Calculated properties

crystal & functional & theoretical smallest direct gap [eV] & measured \\
\hline
β-magnesium molybdate & r²SCAN & 4.14 & band gap 4.97 eV (single crystal, optical absorption edge) \\